Sr2CN2F2 in P-3m1, (11-20) surface, 6.0 Å film by GW (G0W0@r2SCAN) (remark: doubtful) -> calculated minimum vertical band gap 5.194 eV
Rb5Cl4I in #12, (010) surface plane, 9.4 Å film by HSE12 -> calculated minimum vertical band gap 4.918 eV
In4PAsSb2 in #156, (11-20) surface plane, 4.4 Å film by HISS+SOC -> calculated minimum vertical band gap 2.289 eV
Hf2SnSSe5 in #8 by SCAN+rVV10 -> calculated minimum vertical band gap 0.829 eV
BaHfWN4 in #11, (100) surface plane, 10.8 Å film by DFT (r2SCAN) -> calculated minimum vertical band gap 1.694 eV
Pb5S2SeTe2 in C2/m, (010) surface, 8.7 Å film by HISS -> calculated minimum vertical band gap 1.823 eV
digallium pentatelluride (Ga2Te5) in #36, freestanding sheet, 1 layer by MVS -> calculated minimum vertical band gap 1.646 eV [experimental value: Ga2Te5 (I4/m): smallest direct gap = 1.36 eV (film, optical absorption corrected for scattering)]
NaH3ZnO3 in P42bc, (100) surface, 10.7 Å film by DFT (r2SCAN) -> calculated minimum vertical band gap 3.278 eV